DFT results

formula; space group; case; theory; remark; result; experimental value
tetragonal Zn2Ir2TiScMg2; P-4m2, No. 115; -; SevenNet-0 (machine-learned potential); -; wavenumber of the lowest-lying optical phonon at the Brillouin zone centre (negative if imaginary) -28.24 cm⁻¹; -
trigonal In2CuAg2Ni; P3m1, No. 156; -; hybrid DFT (HSE06); -; density of electronic states g(E) within roughly 0.2 eV on either side of the Fermi level 0.253 states/eV per atom; -
BaSrCl4; P4/mmm; +2.4% biaxial strain in the (110) plane; DFT (LDA); -; atomic volume 28.6 Å³ per atom; -
orthorhombic NiCu3Pd4Mn; Fmm2, No. 42; -; DFT (r2SCAN); -; calculated band-gap energy 0.00 eV; -
Ba3V2O8; R-3m; +1% biaxial strain in the (0001) plane; PET-OMat-S (machine-learned potential); -; "total energy per atom referenced to zero strain 1.101 meV per atom; mean in-plane stress (negative in compression) 1.040 GPa"; -
Ta2Nb4As3Bi3; Cm; -; PET-OMAD-S (machine-learned potential); without LO-TO splitting; highest phonon wavenumber at q = 0 (without LO–TO splitting) 260 cm⁻¹; -
triclinic C10H6F6N2O2; P-1, No. 2; -; HSE06+D3(BJ); -; calculated band-gap energy 4.03 eV; -
Sc2CoIn8; P4/mmm; -; DFT (r2SCAN); -; "stiffness matrix element C33 123.4 GPa; stiffness matrix element C44 26.39 GPa; Poisson's ratio (Voigt–Reuss–Hill average) 0.309; longitudinal sound speed in the polycrystalline material 3.941 km s⁻¹; isotropic aggregate VS 2.072 km s⁻¹; θD from the mean sound velocity 247.9 K"; -
tetragonal ZrAl2BaO6; P4/mmm, No. 123; -; SevenNet-0 (machine-learned potential); without LO-TO splitting; highest phonon wavenumber at q = 0 (without LO–TO splitting) 883 cm⁻¹; -
B2 CoAl; Pm-3m; -; EAM (force field); -; compression modulus 131 GPa; bulk modulus 162 GPa
tetragonal AlCu2AgTe4; I-42m, No. 121; -; r2SCAN+rVV10; -; atomic volume 27.2 Å³ per atom; -
Pd2Se; P63/mmc; -; r2SCAN+rVV10; doubtful: it includes the strain energy of another functional's geometry; formation energy -0.19 eV/atom; -
triclinic CaGe2O5; -; +2% equibiaxial strain in (010); DFT-PBEsol; -; atomic volume 11.7 Å³ per atom; unstrained CaGe2O5 (P-1): volume 11.35 Å³/atom (diffraction)
rhombohedral Cu4Pt3; R3m, No. 160; P = 6 GPa; DFT (r2SCAN); -; "unit cell dimension a 2.676 Å; unit-cell edge length c 44.23 Å; mass density 15.25 g/cc; mean nearest-neighbour distance 2.553 Å; distance from copper to the closest atom in its first coordination shell 2.472 Å; largest Cu–ligand distance in the first coordination shell 2.676 Å"; -
orthorhombic GaAl2Pd3Zr3; Amm2, No. 38; -; DFT-PBEsol; -; "mass density 7.660 g/cc; mean nearest-neighbour distance 2.663 Å; unit cell dimension a 3.517 Å; length of lattice vector b 12.32 Å; unit-cell edge length c 7.172 Å; mean bond length between the Pd site and its 9 nearest neighbours 2.727 Å"; -
trigonal Cd2MgSSe2; P3m1, No. 156; -; GW (G0W0@HSE06); -; calculated smallest direct gap 2.064 eV; -
V2CSb; P63/mmc; +4.5% biaxial strain in the (0001) plane, other dimensions held; PBEsol+DMFT; -; "largest persistent d-electron local moment in the paramagnet 0.283 μ_B; maximum instantaneous local moment of a d shell 1.846 μ_B; quasiparticle mass enhancement factor m*/mb 1.281"; -
tetragonal GaHg2AgTe4; I-42m, No. 121; -0.75% equibiaxial strain in (001); hybrid DFT (HSE06); -; atomic volume 32.9 Å³ per atom; -
tetragonal Ga2ZnLiSc4; P4/mmm, No. 123; -; DFT-PBEsol; -; calculated band-gap energy 0.00 eV; -
tetragonal UK2O4; I4/mmm, No. 139; +2% equibiaxial strain in (100); DFT (r2SCAN); -; "unit-cell edge length c 13.46 Å; mass density 4.911 g/cc; mean nearest-neighbour distance 2.247 Å; distance from oxygen to the closest atom in its first coordination shell 1.929 Å; largest O–ligand distance in the first coordination shell 2.214 Å; strain perpendicular to the (100) plane -0.604 %"; unstrained UK2O4 (K2MgF4 type, I4/mmm): a = 4.335, c = 13.1 Å
hexagonal Al3Ag; P6_3/mmc, No. 194; at the lattice parameters of RuAl3; DFT (LDA); -; density of electronic states g(E) within roughly 0.2 eV on either side of the Fermi level 0.438 states/eV per atom; -
tetragonal WAs; P4/nmm, No. 129; -; hybrid DFT (HSE06); doubtful: it includes the strain energy of another functional's geometry; formation energy 0.10 eV/atom; -
cubic GeSe2; Pa-3, No. 205; -; DFT (LDA); -; calculated band-gap energy 0.00 eV; GeSe2 (amorphous): optical gap 2.2 eV (optical absorption)
tetragonal AlZn2Ti5; I4/mmm, No. 139; -; r2SCAN+SOC; -; calculated band-gap energy 0.00 eV; -